Within DD-r2SCANH, SnSi$_3$O$_8$ [Pmmm] (with the lattice vectors of GeSi$_3$O$_8$) is found to have a theoretical band gap of 8.3 eV.
thallium lead gallium fluoride (TlPbGaF$_6$) [P3] was studied in DSH, where its theoretical band gap equals 7.3 eV.
Within B3LYP, Nb$_4$Rh$_4$Ga$_2$BiSb [I-4] is found to have a theoretical band gap of 1.3 eV.
hafnium niobium molybdenum nitride (HfNbMoN$_3$) [P312] was studied in optB86b-vdW, where its theoretical band gap equals 0.0 eV.
Within HSE12s, lead tin oxide (PbSnO$_3$) [R3m] is found to have a theoretical band gap of 3.0 eV. As measured, PbSnO3 (Fd-3m) has a band gap of 2.8 eV (powder, UV-vis diffuse reflectance).
Within DFT-HSE06, zinc tin oxide (Zn$_2$SnO$_4$) [Imma] is found to have a theoretical band gap of 1.8 eV.
Within optB88-vdW, Sn4SiS4Se6 [P3m1] is found to have a theoretical band gap of 0.3 eV.
Within HSE12s, BAl$_3$N$_3$P [Amm2] is found to have a theoretical band gap of 1.7 eV.
Within DFT-HSE06, cesium thallium chloride (Cs$_3$TlCl$_4$) [I4/mmm] is found to have a theoretical band gap of 5.0 eV.
Within DFT-HSE06, AlB$_4$N$_5$ [I-4m2] (under uniaxial strain of +1% in the [110] direction) is found to have a theoretical band gap of 4.6 eV.
Within DFT-r2SCAN, BaMnN3 [Cmcm] is found to have a theoretical band gap of 0.0 eV.
AlRu intermetallic [P4/mmm] was studied in DFT-HSE06, where its theoretical band gap equals 0.0 eV. In experiments on AlRu (Pm-3m), the band gap is 0 eV (metallic, no gap).